First-principles data

C15 ZrFe2 (space group Fd-3m)
functional: DFT (PBE)
formation energy: -0.30 eV/atom
lab value: formation enthalpy = -75 kJ/mol (give or take 0.021, at 298 K, from a review of thermodynamic studies)

KBe4As3 (space group P4/mmm)
functional: r2SCAN meta-GGA
formation energy: -0.36 eV/atom

Hf2Zr2S3 (space group P-3m1)
functional: r2SCAN meta-GGA
formation energy: -1.51 eV/atom

Sr2LuSbO6 (space group Fm-3m)
functional: r2SCAN meta-GGA
formation energy: -2.91 eV/atom

WZn7 (space group Fm-3m)
functional: r2SCAN meta-GGA
formation energy: 0.06 eV/atom

Ca2GeH2 (space group I4/mmm)
functional: r2SCAN+rVV10
formation energy: -0.63 eV/atom

La6PtBr10 (space group P-1)
functional: r2SCAN+rVV10
formation energy: -1.98 eV/atom

BaIrTlH6 (space group F-43m)
functional: r2SCAN meta-GGA
formation energy: -0.43 eV/atom